DFT results

Q: What does DFT (PBEsol) give for ZnSiO3 (R32)?
A: The softest optical mode frequency at q = 0 (negative if unstable) is 85.97 cm⁻¹, the average high-frequency dielectric constant is 3.939, the directionally averaged lattice thermal conductivity κ_L at 300 K is 6.692 W/m-K, the phonon thermal conductivity κ_ph in the plane normal to c at 300 K is 6.153 W/m-K, the isotopically pure lattice thermal conductivity κ_pure at 300 K, averaged over x, y and z is 6.786 W/m-K and the static refractive index n(0) averaged over directions is 1.985.
Experimentally, ZnSiO3 (amorphous) has a refractive index of 1.65 (at 589 nm).

Task: estimate the r2SCAN+rVV10 result for tetragonal TaW2Ga (P4/mmm).
Answer: E_form 0.07 eV atom⁻¹

Task: estimate the GW (G0W0 from PBE) result for cubic LaSeCl (F-43m).
Answer: computed smallest direct gap 4.523 eV

Task: estimate the mBEEF result for trigonal Ge5Si2C (P3m1).
Answer: E_form 0.28 eV atom⁻¹

Q: What does HISS give for 4H-Ag (P63/mmc)?
A: The DOS within ~0.2 eV of E_F is 0.230 states/eV per atom and the Fermi-surface average of v_F is 15.41 10⁵ m/s.

Q: What does DFT (r2SCAN) give for monoclinic Ti5Al2 (C2/m) (remark: doubtful: the average over energy may be far from the value at the Fermi level itself, and can even change the other way)?
A: The DOS within ~0.2 eV of E_F is 0.931 states/eV per atom.

Q: What does DFT-LDA give for L12 Ni3Ge (Pm-3m) (+1.6% uniaxial strain along [111], other dimensions held) (remark: without LO-TO splitting)?
A: The highest Γ-point phonon frequency is 299 cm⁻¹.

Task: estimate the DFT (PBEsol) result for orthorhombic PbTi2O5 (Pmmn) (at 1.5 GPa) (remark: without LO-TO splitting).
Answer: highest Γ-point phonon frequency 850 cm⁻¹

Q: What does DFT (r2SCAN) give for rhombohedral BaSr2In3Sn3H3 (R3)?
A: The average volume per atom is 25.5 Å³/atom.

Task: estimate the hybrid DFT (HSE06) result for monoclinic VPtGe (P2_1/m) (+4.5% biaxial strain in the (100) plane, other dimensions held).
Answer: computed E_g 0.00 eV

Task: estimate the PET-MAD-S 1.6 (machine-learned potential) result for orthorhombic Ca2BiSb2 (Immm) (-1.2% biaxial strain in the (100) plane).
Answer: softest optical mode frequency at q = 0 (negative if unstable) 55.14 cm⁻¹

Task: estimate the DFT (PBEsol) result for orthorhombic PbGeSiN4 (Imma).
Answer: computed smallest direct gap 0.177 eV

Q: What does DFT-LDA give for rhombohedral CdAl4As4Te (R3m) (remark: doubtful)?
A: The electron band mass is 0.35 m0.

Task: estimate the SevenNet-l3i5 (machine-learned potential) result for Be2HgZnS4 (Cm).
Answer: Voigt–Reuss–Hill shear modulus 30.69 GPa, Hill-averaged Young's modulus 80.79 GPa, Hill-averaged Poisson ratio 0.316, longitudinal wave velocity of the polycrystalline aggregate 4.993 km s⁻¹, v_t (polycrystal) 2.588 km s⁻¹ and Θ_D (elastic) 325.1 K

Q: What does GAM give for orthorhombic Cs4K2Rb2SeS3 (Fmm2)?
A: The mixing energy relative to Cs2KRbS2 and Cs2KRbSe2 in the P-4m2 structure is 2.378 meV atom⁻¹.

Task: estimate the MACE-MPA-0 (machine-learned potential) result for cubic HfPtZn2 (Fm-3m).
Answer: softest optical mode frequency at q = 0 (negative if unstable) 54.98 cm⁻¹

Q: What does SCAN give for Pd3Ga (Pm-3m)?
A: The average volume per atom is 14.5 Å³/atom.

Task: estimate the hybrid DFT (HSE06) result for monoclinic Ni3PdAg (C2/c) (remark: doubtful: the cell isn't fully relaxed).
Answer: average volume per atom 13.9 Å³/atom

Q: What does optB88-vdW give for L12 TaCo3 (Pm-3m)?
A: The DOS within ~0.4 eV of E_F is 1.021 states/eV per atom.

Task: estimate the DFT (r2SCAN) result for orthorhombic TiCo5 (Cmmm) (on the lattice of TiIr5) (remark: doubtful).
Answer: DOS within ~0.2 eV of E_F 0.783 states/eV per atom, DOS spin polarization near E_F -34.33 % and max. atomic spin moment m_s 1.945 μB

Task: estimate the BLYP result for Cs2AgRhF6 (Fm-3m) (on the lattice of Cs2KRhF6).
Answer: computed E_g 1.12 eV

Q: What does DFT (PBEsol) give for cubic NaCaP (F-43m) (remark: doubtful)?
A: The hole effective mass m_h* harmonically averaged over directions is 3.347 m0.

Task: estimate the vdW-DF-C09 result for SrHf2Pt2 (I4/mmm).
Answer: DOS within ~0.2 eV of E_F 0.587 states/eV per atom

Q: What does DFT (r2SCAN) give for cubic TiCu3 (Fm-3m) (remark: without LO-TO splitting)?
A: The highest Γ-point phonon frequency is 274 cm⁻¹.

Q: What does hybrid DFT (HSE06) give for cubic BN (F-43m) (+3.6% uniaxial strain along [001]) (remark: without LO-TO splitting)?
A: The highest Γ-point phonon frequency is 1057 cm⁻¹.
As measured, unstrained BN (zinc blende, F-43m) has a highest zone-centre phonon of 1055 cm⁻¹ (UV Raman).

Q: What does WC give for hexagonal AgYAl (P6_3/mmc) (on the lattice of MgYAl)?
A: The DOS within ~0.2 eV of E_F is 0.665 states/eV per atom.

Task: estimate the DFT (r2SCAN) result for cubic YOF (F-43m).
Answer: density 5.277 g cm⁻³, average nearest-neighbor distance 2.331 Å, unit cell dimension a 5.383 Å and average distance from the Y site to its 8 nearest neighbors 2.331 Å
Experimentally, YOF (phase not stated) has a density of 5.18 g/cm³.

Q: What does r2SCANh give for monoclinic YScO4 (Cm)?
A: The computed smallest direct gap is 5.176 eV.

Task: estimate the DFT-LDA result for trigonal CdZn3Se3Te (P3m1).
Answer: average volume per atom 24.0 Å³/atom

Task: estimate the DFT (PBEsol) result for trigonal AgC2N3 (+2.25% shear strain between [0001] and [11-20]) (remark: without LO-TO splitting).
Answer: highest Γ-point phonon frequency 2376 cm⁻¹

Task: estimate the DFT (PBEsol) result for rhombohedral Pb3Bi2Se6 (R-3m) (remark: doubtful: it includes the strain energy of another functional's geometry).
Answer: E_form -0.46 eV atom⁻¹

Q: What does PET-OMAD-S (machine-learned potential) give for monoclinic ScYAl2N4 (P2/m)?
A: The Voigt–Reuss–Hill shear modulus is 117.0 GPa, the Hill-averaged Young's modulus is 292.9 GPa, the Hill-averaged Poisson ratio is 0.252, the longitudinal wave velocity of the polycrystalline aggregate is 8.562 km s⁻¹, the v_t (polycrystal) is 4.927 km s⁻¹ and the Θ_D (elastic) is 743.8 K.